| formula | symmetry | expt. | theory | remark | result |
|---|---|---|---|---|---|
| orthorhombic NdFeO3 | - | a = 5.584, b = 7.764, c = 5.453 Å (powder XRD, on the paper's own axes) | PBE | - | lattice constant a 5.699 Å; lattice constant c 5.459 Å |
| Sc2Co | I4/mcm | a = 6.374, c = 5.616 Å (CuAl2 type) | PBE | - | lattice constant a 6.299 Å; lattice constant c 5.636 Å |
| ScOs2 | P63/mmc | a = 5.179, c = 8.484 Å (C14) | HSEsol | - | lattice constant a 5.108 Å; lattice constant c 8.534 Å |
| NaYTe4O10 | P42/nbc | a = 8.934, c = 13.485 Å (298 K, diffraction) | vdW-DF3-opt2 | - | lattice constant a 8.931 Å; lattice constant c 13.454 Å |
| Na2SO3 | P-3 | a = 5.451, c = 6.152 Å (hexagonal) | LDA | - | lattice constant a 5.361 Å; lattice constant c 5.910 Å |
| EuRu4Sb12 | Im-3 | a = 9.288 Å (single crystal, 296 K, single-crystal X-ray diffraction) | r2SCANh | - | lattice constant a 9.307 Å |
| BiVO2(SeO3)2 | P21/c | - | PBE+U | it relaxed far from the starting structure | lattice constant a 7.110 Å; lattice constant b 7.211 Å; lattice constant c 28.355 Å; cell angle β 88.61 degrees |
| K2Mg(CO3)2 | R-3m | a = 5.154, c = 17.288 Å (single crystal, synchrotron single-crystal XRD) | HSEsol | - | lattice constant a 5.112 Å; lattice constant c 17.180 Å |
| LuIr2 | Fd-3m | a = 7.46 Å (diffraction) | PBE0 | - | lattice constant a 7.459 Å |
| LaIr3 | R-3m | a = 5.32, c = 26.34 Å (rhombohedral PuNi3 type, hexagonal setting, diffraction) | HSE06 | - | lattice constant a 5.371 Å; lattice constant c 26.376 Å |
| NaCl-type RbBr | - | a = 6.855 Å (rock-salt) | r2SCAN | - | lattice constant a 6.926 Å |
| V5Ge3 | I4/mcm | a = 9.55, c = 4.83 Å (W5Si3 type) | revPBE | - | lattice constant a 9.623 Å; lattice constant c 4.872 Å |
| B2 RuGa | Pm-3m | a = 3.01 Å (diffraction) | OFR2 | - | lattice constant a 2.992 Å |
| orthorhombic As2O5 | - | a = 4.626, b = 8.449, c = 8.646 Å (diffraction, on the paper's own axes) | r2SCANh | - | lattice constant a 4.628 Å; lattice constant b 8.450 Å; lattice constant c 8.667 Å |
| alpha-Ta2C | P-3m1 | a = 3.091 Å (α, hexagonal) | r2SCANh | - | lattice constant a 3.109 Å; lattice constant c 4.925 Å |
| rock-salt EuTe | Fm-3m | a = 6.6 Å (NaCl type, 298 K) | BLYP | - | lattice constant a 6.709 Å |